Calculations on TiAuIn (F-43m) with DFT-PBEsol yield an elastic tensor component C$_{44}$ of 56.75 GPa, a Voigt-Reuss-Hill Poisson ratio ν$_{VRH}$ of 0.328, a polycrystalline longitudinal sound velocity of 4.298 km s⁻¹, a S-wave velocity of the polycrystalline material of 2.173 km s⁻¹ and an elastic-constant Debye temperature T$_D$ of 265.6 K.
Calculations on KNa$_4$CuO$_2$Se (#123) with MACE-MPA-0 (machine-learned potential) yield an elastic tensor component C$_{44}$ of 9.31 GPa, a Voigt-Reuss-Hill Poisson ratio ν$_{VRH}$ of 0.286, a polycrystalline longitudinal sound velocity of 4.528 km s⁻¹, a S-wave velocity of the polycrystalline material of 2.478 km s⁻¹ and an elastic-constant Debye temperature T$_D$ of 294.0 K.
Calculations on Ag4S3 (I41/amd) with MACE-MPA-0 (machine-learned potential) yield an elastic tensor component C$_{44}$ of 3.82 GPa, a Voigt-Reuss-Hill Poisson ratio ν$_{VRH}$ of 0.439, a polycrystalline longitudinal sound velocity of 3.361 km s⁻¹, a S-wave velocity of the polycrystalline material of 1.108 km s⁻¹ and an elastic-constant Debye temperature T$_D$ of 128.2 K.
Calculations on PdGaIn$_4$ (#123) with PET-OMat-S (machine-learned potential) yield an elastic tensor component C$_{44}$ of 26.00 GPa, a Voigt-Reuss-Hill Poisson ratio ν$_{VRH}$ of 0.310, a polycrystalline longitudinal sound velocity of 3.389 km s⁻¹, a S-wave velocity of the polycrystalline material of 1.777 km s⁻¹ and an elastic-constant Debye temperature T$_D$ of 204.3 K.
Calculations on BaLa$_3$Pd (#107) with PET-OMat-S (machine-learned potential) yield an elastic tensor component C$_{44}$ of 9.18 GPa, a Voigt-Reuss-Hill Poisson ratio ν$_{VRH}$ of 0.314, a polycrystalline longitudinal sound velocity of 2.642 km s⁻¹, a S-wave velocity of the polycrystalline material of 1.376 km s⁻¹ and an elastic-constant Debye temperature T$_D$ of 133.9 K.
With PET-OMat-S (machine-learned potential), we obtain for Hf4CN3 (I4/mmm) an elastic tensor component C$_{44}$ of 131.2 GPa, a Voigt-Reuss-Hill Poisson ratio ν$_{VRH}$ of 0.241, a polycrystalline longitudinal sound velocity of 5.853 km s⁻¹, a S-wave velocity of the polycrystalline material of 3.419 km s⁻¹ and an elastic-constant Debye temperature T$_D$ of 494.6 K.
With SevenNet-0 (machine-learned potential), we obtain for PbLa$_2$TiO$_6$ (#148) an elastic tensor component C$_{44}$ of 26.77 GPa, a Voigt-Reuss-Hill Poisson ratio ν$_{VRH}$ of 0.335, a polycrystalline longitudinal sound velocity of 4.631 km s⁻¹, a S-wave velocity of the polycrystalline material of 2.308 km s⁻¹ and an elastic-constant Debye temperature T$_D$ of 310.0 K.
Calculations on TaTi$_2$N$_3$ (#155) with PET-OMat-S (machine-learned potential) yield an elastic tensor component C$_{44}$ of 161.0 GPa, a Voigt-Reuss-Hill Poisson ratio ν$_{VRH}$ of 0.220, a polycrystalline longitudinal sound velocity of 7.837 km s⁻¹, a S-wave velocity of the polycrystalline material of 4.694 km s⁻¹ and an elastic-constant Debye temperature T$_D$ of 713.3 K.
With PET-OMAD-S (machine-learned potential), we obtain for SrCa$_2$Sb$_2$ (#164) an elastic tensor component C$_{44}$ of 25.13 GPa, a Voigt-Reuss-Hill Poisson ratio ν$_{VRH}$ of 0.277, a polycrystalline longitudinal sound velocity of 3.645 km s⁻¹, a S-wave velocity of the polycrystalline material of 2.024 km s⁻¹ and an elastic-constant Debye temperature T$_D$ of 205.5 K.
With SevenNet-l3i5 (machine-learned potential), we obtain for Pt$_3$Pd$_2$ (#164) an elastic tensor component C$_{44}$ of 46.50 GPa, a Voigt-Reuss-Hill Poisson ratio ν$_{VRH}$ of 0.373, a polycrystalline longitudinal sound velocity of 3.992 km s⁻¹, a S-wave velocity of the polycrystalline material of 1.796 km s⁻¹ and an elastic-constant Debye temperature T$_D$ of 241.2 K.
Calculations on Ga$_2$AlB$_2$Sb$_5$ (#160) with DFT-PBEsol yield an elastic tensor component C$_{44}$ of 33.04 GPa, a Voigt-Reuss-Hill Poisson ratio ν$_{VRH}$ of 0.257, a Vickers hardness H$_V$ from an empirical formula of 5.591 GPa, a polycrystalline longitudinal sound velocity of 4.546 km s⁻¹, a S-wave velocity of the polycrystalline material of 2.600 km s⁻¹ and an elastic-constant Debye temperature T$_D$ of 297.5 K.
With PET-OMat-S (machine-learned potential), we obtain for Fe$_3$Si$_4$ (#139) an elastic tensor component C$_{44}$ of 65.47 GPa, a Voigt-Reuss-Hill Poisson ratio ν$_{VRH}$ of 0.350, a polycrystalline longitudinal sound velocity of 6.651 km s⁻¹, a S-wave velocity of the polycrystalline material of 3.198 km s⁻¹ and an elastic-constant Debye temperature T$_D$ of 479.1 K.
Calculations on Ti4AuAsC2 (P-6m2) with MACE-MPA-0 (machine-learned potential) yield an elastic tensor component C$_{44}$ of 49.84 GPa, a Voigt-Reuss-Hill Poisson ratio ν$_{VRH}$ of 0.329, a polycrystalline longitudinal sound velocity of 5.396 km s⁻¹, a S-wave velocity of the polycrystalline material of 2.725 km s⁻¹ and an elastic-constant Debye temperature T$_D$ of 380.7 K.
When PbSe (Fm-3m) is measured, the Poisson's ratio is 0.27 (polycrystal, PECS sintered) and the transverse speed of sound is 1750 m/s (300 K, ultrasonic pulse-echo). When PbSe (NaCl type, Fm-3m) is measured, the longitudinal speed of sound is 3220 m/s. When PbSe (rock salt, Fm-3m) is measured, the Debye temperature is 153 K (ceramic, calorimetric, low-temperature heat capacity). Calculations on lead selenide (#194) with PET-OMAD-S (machine-learned potential) yield an elastic tensor component C$_{44}$ of 36.10 GPa, a Voigt-Reuss-Hill Poisson ratio ν$_{VRH}$ of 0.304, a polycrystalline longitudinal sound velocity of 2.982 km s⁻¹, a S-wave velocity of the polycrystalline material of 1.583 km s⁻¹ and an elastic-constant Debye temperature T$_D$ of 171.8 K.
Calculations on Ca$_6$SeS$_5$ (#189) with PET-OMat-S+D3(BJ) (machine-learned potential) yield an elastic tensor component C$_{44}$ of 39.42 GPa, a Voigt-Reuss-Hill Poisson ratio ν$_{VRH}$ of 0.231, a polycrystalline longitudinal sound velocity of 6.142 km s⁻¹, a S-wave velocity of the polycrystalline material of 3.635 km s⁻¹ and an elastic-constant Debye temperature T$_D$ of 420.3 K.
Calculations on BaAgSn (#129) with PET-OMat-S (machine-learned potential) yield an elastic tensor component C$_{44}$ of 9.77 GPa, a Voigt-Reuss-Hill Poisson ratio ν$_{VRH}$ of 0.320, a polycrystalline longitudinal sound velocity of 2.762 km s⁻¹, a S-wave velocity of the polycrystalline material of 1.420 km s⁻¹ and an elastic-constant Debye temperature T$_D$ of 148.5 K.